DFT results

Task: estimate the HSE06@PBE result for Mg₃NAs (Pnma).
Answer: calculated smallest direct gap 2.319 eV

Task: estimate the LDA result for ordered Ge₀.₃₇₅Si₀.₆₂₅ (Amm2) ([010] axis strained by -2.4%, remaining dimensions unchanged).
Answer: energy relative to the unstrained cell 6.889 meV/atom and uniaxial stress, positive in tension -4.500 GPa

Measurements on Ta (P-421m) find a volume of 18.41 Å³/atom (diffraction).
Q: What does optB88-vdW give for hcp Ta?
A: The volume is 18.7 Å³ per atom.

Task: estimate the PBE result for Ti₃Si₃N₈ (Pm).
Answer: density 3.271 g/cm³, mean distance to the nearest neighbour 1.792 Å, lattice constant a 7.966 Å, lattice constant b 3.056 Å, lattice constant c 8.084 Å and β of the conventional cell 118.7 °

Task: estimate the PBE result for OsFeNi6 (C2/m).
Answer: volume 11.4 Å³ per atom

Task: estimate the Stillinger-Weber (force field) result for CdZn₃S₂Te₂ (P-4m2) ((001) biaxial strain, ε = -1.6%).
Answer: volume 24.8 Å³ per atom

Q: What does PBE give for NbW (Pm-3m)?
A: The density of states within about 0.2 eV of the Fermi level is 0.587 states/eV per atom and the mean Fermi velocity is 8.182 10⁵ m/s.

Task: estimate the PBEsol result for CdSnPAs (R3m) (uniaxial [0001] strain of -1.6%).
Answer: lattice constant a 4.266 Å, lattice constant c 20.28 Å, density 5.253 g/cm³, mean distance to the nearest neighbour 2.557 Å, shortest distance from P to its first shell of neighbours 2.583 Å and longest distance from P to its first shell of neighbours 2.646 Å

In experiments on Mg (P63/mmc), the volume is 23.79 Å³/atom (diffraction).
Task: estimate the r2SCAN result for hcp Mg (P6₃/mmc).
Answer: volume 22.4 Å³ per atom

Q: What does PBEsol give for Zn₂HfGeO₆ (R3)?
A: The mean electron effective mass is 0.30 electron masses.

Task: estimate the PET-OMat-S (machine-learned potential) result for ordered NiSe₀.₅S₀.₅ (P-6m2).
Answer: elastic constant C44 7.74 GPa and Poisson's ratio (Hill average) 0.434

Task: estimate the RPBE result for a sheet of WMoS4.
Answer: calculated band gap 1.68 eV

When LaTe (Fm-3m) is measured, the formation enthalpy is -279.2 kJ/mol (298 K, Knudsen effusion mass spectrometry).
Task: estimate the r2SCAN+D3(BJ) result for rocksalt LaTe (Fm-3m) (remark: doubtful: it includes the strain energy of another functional's geometry).
Answer: formation energy -1.85 eV per atom

In the lab, NaS (R-3m) shows a volume of 26.23 Å³/atom (diffraction).
Task: estimate the PBE result for NaS (Pm-3m).
Answer: volume 19.7 Å³ per atom

Task: estimate the PBEsol result for Li₂CuBi (Fm-3m) (under an applied pressure of 8 GPa).
Answer: lattice constant a 6.156 Å, density 8.155 g/cm³ and mean distance to the nearest neighbour 2.666 Å

Task: estimate the PBEsol result for θ-Al2O3 (C2/m).
Answer: mean electron effective mass 0.37 electron masses

Q: What does PBE+D3 give for BaSb₂ (C2/m) (remark: doubtful: it includes the strain energy of another functional's geometry)?
A: The formation energy is -0.68 eV per atom.

Q: What does WC give for In₂GaP₃ (P3m1)?
A: The calculated smallest direct gap is 0.328 eV.

Task: estimate the LDA result for Cd₂HgS₂Se (P3m1).
Answer: volume 25.1 Å³ per atom

Q: What does PBEsol give for YAlInN3 (P3m1) (remark: without LO-TO splitting)?
A: The highest zone-center phonon frequency is 628 cm⁻¹.

Experimentally, KCl (Fm-3m) has a band gap of 8.5 eV.
Q: What does HSE06 give for KCl?
A: The calculated band gap is 6.46 eV.

Task: estimate the PBEsol result for TiWAs₂ (Imm2) (remark: without LO-TO splitting).
Answer: highest zone-center phonon frequency 341 cm⁻¹

Q: What does PBE+D3(BJ) give for ordered WS₁.₇₅Te₀.₂₅ (P3m1) (uniaxial [11-20] strain of +3%)?
A: The mean transverse strain is -0.510 %.

Task: estimate the RPBE result for MnFePd₃Ni₃ (Amm2) ((001) biaxial strain, ε = -1.5%).
Answer: calculated band gap 0.00 eV

Q: What does SevenNet-l3i5 (machine-learned potential) give for Mn₃Fe₃Ge₂ (R-3m)?
A: The shear modulus (Hill average) is 70.43 GPa, the Young's modulus (Hill average) is 188.3 GPa, the elastic constant C11 is 310.4 GPa, the elastic constant C12 is 133.3 GPa, the elastic constant C13 is 122.1 GPa and the elastic constant C33 is 357.7 GPa.

Task: estimate the PBE result for YGaAlN₃ (P3m1) (at the lattice parameters of ScGaAlN₃).
Answer: hole mass (harmonic mean over directions) 0.938 m_e

Task: estimate the PET-OMat-S (machine-learned potential) result for Cr₄AlPbC₂ (P-6m2).
Answer: lowest optical phonon at the zone centre (negative if imaginary) 57.86 cm⁻¹

Task: estimate the mBJ result for ScBN2 (R3m) (on the lattice of GaBN2).
Answer: calculated band gap 3.72 eV

Task: estimate the revPBE result for an isolated sheet of TlGaS₂ (ε_biax = -1% in plane).
Answer: calculated band gap 1.32 eV

In experiments on GaP (F-43m), the band gap is 2.24 eV (300 K).
Q: What does GW (G₀W₀@PBE) give for GaP?
A: The calculated band gap is 2.11 eV.

Task: estimate the PBE0 result for cubic K₃Bi (Fm-3m) (uniaxial [110] strain of +1%).
Answer: calculated smallest direct gap 1.362 eV

In experiments on unstrained TiSi (Pnma), the band gap is 0 eV (metallic, no gap).
Task: estimate the PBEsol result for TiSi (Cmmm) ((001) biaxial strain, ε = -1.5%).
Answer: calculated band gap 0.00 eV